Simulation summary

At the PET-MAD-S 1.6 (machine-learned potential) level, Ta5VPd4 (Cmmm, No. 65) shows a K_0 of 178 GPa. According to HSEsol, CaReF6 (R-3, No. 148) (-1% (11-20) biaxial strain) has a theoretical VBM–CBM gap of 3.89 eV. According to r2SCAN, SrCa5P3At3 (Cm, No. 8) has a mean bond length at the Sr site for 3-fold coordination of 3.006 Å and a mean bond length at the Ca site for 3-fold coordination of 2.872 Å. At the HSE06 level, Ag2Ga2SSe3 (C2, No. 5) shows a V/N of 24.2 Å^3/atom. According to PBEsol, VMn2 (I4/mmm, No. 139) has a Θ_D (elastic) of 582.1 K. According to N12, CrNi2Ag (P4/mmm, No. 123) (remark: without LO-TO splitting) has a highest-frequency Γ mode without LO–TO splitting of 290 1/cm. According to r2SCAN+D3(BJ)-ATM, Y4Se3O4 (Amm2, No. 38) (lattice parameters set to La4Se3O4 values) (remark: doubtful: the k-mesh, or the interpolation on it, may be too coarse) has a theoretical VBM–CBM gap of 0.58 eV. According to PBEsol, HfTaGe4 (C2/m, No. 12) has a density of electronic states g(E) within roughly 0.2 eV on either side of the Fermi level of 0.445 states/eV per atom, a G_VRH of 94.50 GPa, a Hill Young's modulus E_H of 230.3 GPa, a Poisson's ratio ν_H in the Hill approximation of 0.218, an aggregate compressional wave velocity V_P of 4.935 km/s and an isotropic aggregate V_S of 2.962 km/s. According to r2SCAN+rVV10, Zr2GaN (R-3m, No. 166) has a density of electronic states g(E) within roughly 0.2 eV on either side of the Fermi level of 0.369 states/eV per atom and a mean Fermi velocity ⟨v_F⟩ of 4.884 10⁵ m/s. At the PBEsol level, ordered Zr0.5Hf0.5N (Pmmn, No. 59) shows a V/N of 11.6 Å^3/atom. According to r2SCAN, TmBi2O4Br (P4/mmm) has an E_form of -2.13 eV per atom. According to PBEsol, MgCd2Zn2Te5 (I-4m2, No. 119) has a Θ_D (elastic) of 184.3 K. At the r2SCAN+D3(BJ) level, CsAgO2 (C2/c, No. 15) shows a wavenumber of the lowest-lying optical phonon at the Brillouin zone centre (negative if imaginary) of 47.57 1/cm, a relative permittivity ε_r (electronic contribution, averaged over directions) of 3.718 and a long-wavelength index of refraction (isotropic average) of 1.928. Measurements on GaN (P63mc) find a shear modulus of 121 GPa (hexagonal, Voigt average of measured single-crystal stiffnesses), a Young's modulus of 320 GPa, a Poisson's ratio of 0.18 (single crystal, 298 K), a longitudinal speed of sound of 8 km/s (wurtzite) and a transverse speed of sound of 4.44 km/s (from the single-crystal elastic constants). According to PET-OMAD-S (machine-learned potential), hexagonal gallium(III) nitride has a G_VRH of 102.5 GPa, a Hill Young's modulus E_H of 258.9 GPa, an ω_max(Γ) of the simulation cell of 673.5 1/cm, a Poisson's ratio ν_H in the Hill approximation of 0.263, an aggregate compressional wave velocity V_P of 7.225 km/s and an isotropic aggregate V_S of 4.096 km/s. At the r2SCAN level, Na2YBiTe3Se (Pm, No. 6) (+1% (010) biaxial strain) shows a static relative permittivity of 22.8. According to HSE12, MgGaAlSeS2Te (P1, No. 1) (biaxially strained by +1.6% in the (001) plane, cell otherwise fixed) has a theoretical VBM–CBM gap of 3.17 eV.